First-principles data

Q: What does r2SCAN+rVV10 give for Sc2CeRb2S6 [C2/m, #12] (at 600 kelvin)?
A: The κph ∥ a is 1.3 W/m-K, the lattice thermal conductivity κl in the b direction is 1.2 W/m-K and the κL along c is 0.80 W/m-K.

Q: What does r2SCAN+U give for NiMg4O5 [C2/m, #12]?
A: The F_vib(50 K) is 72 meV atom⁻¹, the F_vib(100 K) is 72 meV atom⁻¹, the F_vib(200 K) is 67 meV atom⁻¹, the F_vib(298 K) is 55 meV atom⁻¹, the F_vib(600 K) is -15 meV atom⁻¹ and the F_vib(1000 K) is -163 meV atom⁻¹.

Q: What does r2SCAN+rVV10 give for HfGeSe4 [Cmc21, #36]?
A: The E_nonpolar − E_polar is 139 meV atom⁻¹.

Task: estimate the DFT (r2SCAN) result for copper molybdate-III [P-1, #2] (at 600 kelvin).
Answer: frequency below which phonons contribute 50% of κL 70 cm^-1 and frequency below which phonons contribute 90% of κL 322 cm^-1

Task: estimate the r2SCAN + spin-orbit coupling result for n-type carriers in Bi2S6O21 [P-1, #2] (remark: The electrons are so heavy that they may hop rather than move in bands, which the calculation assumes).
Answer: Seebeck coefficient α for a doping density of 1e+18/cm³ at 600 K -724 μV/K, Seebeck coefficient α for a doping density of 1e+19/cm³ at 600 K -525 μV/K, Seebeck coefficient α for a doping density of 1e+20/cm³ at 600 K -326 μV/K and Seebeck coefficient α for a doping density of 1e+21/cm³ at 600 K -116 μV/K

Q: What does HSE06 + spin-orbit coupling give for n-type carriers in C12H12CdCl2N2O2 [P-1, #2]?
A: The Seebeck coefficient α for a doping density of 1e+18/cm³ at 900 K is -706 μV/K, the Seebeck coefficient α for a doping density of 1e+19/cm³ at 900 K is -507 μV/K, the Seebeck coefficient α for a doping density of 1e+20/cm³ at 900 K is -309 μV/K and the Seebeck coefficient α for a doping density of 1e+21/cm³ at 900 K is -107 μV/K.

Q: What does DFT (r2SCAN) give for YInO3 [Pnma]?
A: The maximum polar-mode LO frequency ωLO is 663 cm^-1.

When Ca2SiO4 (P21/c) is measured, the volume is 14.02 Å³/atom (298 K, diffraction).
Task: estimate the DFT (r2SCAN) result for x-dicalcium silicate [P21/c, #14].
Answer: mean atomic volume 14 Å3/atom